When ZnFr4Sb2 in #166 is calculated with B1WC, the theoretical bandgap is 1.26 eV. When SnAg4Mg in #216 (in the MgCu4Sn lattice) is calculated with HISS+SOC, the theoretical bandgap is 0.00 eV. When MgBa3O4 in #65 is calculated with DFT-HSE06, the theoretical bandgap is 3.16 eV. We ran DFT-HSE06 on Al3TaTi2 in #47 and found that its theoretical bandgap is 0.00 eV. When IrLaNaSr2 in #123 (in the Sr2CaLaIr lattice) is calculated with HISS, the theoretical bandgap is 0.00 eV. When AgRbSe in #194 is calculated with DFT-HSE06, the theoretical bandgap is 1.04 eV. We ran DFT-HSE06 on YScO2 in #166 (in the LaYO2 lattice) and found that its theoretical bandgap is 0.00 eV. We ran DFT-HSE06 on Sn2CuCa3 in #123 and found that its theoretical bandgap is 0.00 eV. We ran DFT-r2SCAN on Al4SiC4 in P63mc (+1.5% biaxial strain in the (0001) plane, other dimensions held) and found that its theoretical bandgap is 1.49 eV. In experiments on unstrained Al4SiC4 (hexagonal, P63mc), the band gap is 2.4 eV (single crystal, UV-Vis-NIR transmittance). We ran HSEsol+SOC on In2GeF4 in #139 and found that its theoretical bandgap is 1.66 eV. We ran TM on CsCl-type RuSi in #221 and found that its theoretical bandgap is 0.00 eV. In experiments on RuSi (P213), the band gap is 0.31 eV (activated resistivity). We ran DFT-HSE06 on Al3In2P5 in #119 and found that its theoretical bandgap is 2.28 eV. We ran HSEsol on TiO2 in #12 and found that its theoretical bandgap is 3.89 eV. Measurements on TiO2 (anatase, I41/amd) find a band gap of 3.3 eV (powder, UV-vis diffuse reflectance). When ZrSiO4 in I-4m2 is calculated with DFT-HSE06, the theoretical bandgap is 4.92 eV. In experiments on ZrSiO4 (phase not stated), the band gap is 6.5 eV (approximate). When Sr4SbBiO in I4mm is calculated with optPBE-vdW, the theoretical bandgap is 1.05 eV. We ran HISS on Al4Ga2CuY in #123 and found that its theoretical bandgap is 0.00 eV. When KCs4F5 in #79 is calculated with DFT-HSE06, the theoretical bandgap is 7.32 eV. We ran DFT (LDA) on zinc-blende CdTe in F-43m (+1.12% shear strain between [001] and [110]) and found that its theoretical bandgap is 0.42 eV. Experiment gives unstrained CdTe (cubic, F-43m) a band gap of 1.45 eV. When SnZr2Pb3O9 in #156 is calculated with M06-SX, the theoretical bandgap is 4.48 eV. We ran PBE0-1/3 on CdHgSe2 in #8 (4 GPa) and found that its theoretical bandgap is 1.82 eV. We ran DFT-PBEsol on Al4RhW3 in #65 and found that its theoretical bandgap is 0.00 eV. We ran HISS on LaTiNO2 in I212121 and found that its theoretical bandgap is 2.76 eV. We ran evGW@r2SCAN on LaTaN2O in Pmc21 and found that its theoretical bandgap is 2.25 eV. When LaTaN2O (phase not stated) is measured, the optical gap is 2.0 eV (powder, diffuse reflectance onset). When VZrI6 in #162 (4 GPa) is calculated with mBEEF (remark: not the ground state), the theoretical bandgap is 0.64 eV.